formula & space group & system & functional & remark & computed band gap Eg [eV] & measured \\
\hline
molybdenum selenide (MoSe2) & #136 & - & r2SCAN+SOC & - & 0.0 & MoSe2 (2H, P63/mmc): band gap = 1.1 eV (bulk, indirect) \\
niobium vanadium fluoride (NbVF6) & #139 & +3% biaxial strain in the (001) plane & HSE06 & doubtful & 2.3 & - \\
barium zirconium tin oxide (Ba2ZrSnO6) & #225 & - & WC & - & 4.1 & BaZr0.5Sn0.5O3 (alloy, Pm-3m): band gap = 4.2 eV (UV-vis diffuse reflectance at room temperature) \\
ordered CdS0.2Te0.8 & #82 & - & HSE06 & - & 1.5 & - \\
Ga2PN & P4/mmm & - & r2SCAN+SOC & - & 0.0 & - \\
intermetallic Ti3ZnIn2 & #123 & - & HSE06 & - & 0.0 & - \\
intermetallic VCo & #221 & - & TPSS & - & 0.0 & - \\
ordered InGa0.5Al0.5O3 & #187 & +2.4% biaxial strain in the (0001) plane, other dimensions held & r2SCAN+rVV10 & - & 2.0 & - \\
intermetallic AlGa11 & #8 & - & PBEsol & - & 0.0 & - \\
nickel zirconium oxide (NiZrO3) & #148 & +1% biaxial strain in the (10-10) plane & r2SCAN+rVV10 & - & 2.6 & - \\
ordered Hf0.5Zr0.5S2 & #10 & -1% uniaxial strain along [010] & HSE06+D3 & - & 1.7 & - \\
zirconium tungsten tin sulfide (ZrWSn2S8) & #12 & - & HSE12s+SOC & - & 0.0 & - \\
rhombohedral Al4C3 & #166 & +2.4% uniaxial strain along [11-20] & CAM-B3LYP & - & 5.1 & unstrained Al4C3 (R-3m): band gap = 2.0 eV (approximate value) \\
TiSiC2 & #186 & on the lattice of HfSiC2 & r2SCAN & - & 1.3 & - \\
intermetallic V3In & #223 & on the lattice of Ta3In & HSE12s & - & 0.0 & unstrained V3In (A15, Pm-3n): band gap = 0 eV (a metal, no gap) \\
intermetallic TaNi6Ga & #123 & - & HISS & - & 0.0 & - \\
Ga2Al2P3Sb & C2 & at 6 GPa & HSE06 & - & 1.6 & - \\
zinc-blende MgSe & - & +2% biaxial strain in the (110) plane & HSE06 & - & 3.4 & unstrained MgSe (zincblende, F-43m): band gap = 4.0 eV \\
GeSSe & #156 & - & LDA & - & 0.0 & - \\
tetragonal CaCl2 & - & - & B3PW91 & - & 7.3 & CaCl2 (Pnnm): band gap = 10.5 eV (single crystal, XPS and quantum yield) \\
ordered In0.8Al0.2P0.2Sb0.8 & #160 & on the lattice of Ga4AlPSb4 & HISS & doubtful & 0.6 & - \\
calcium cadmium arsenide (CaCd2As2) & #164 & - & TASK & - & 1.4 & - \\
Hg3PClI2 & #6 & - & PBEsol & - & 0.8 & - \\
ordered In0.25Ga0.25Al0.5Sb & #38 & - & DD-RSH-CAM & - & 0.8 & - \\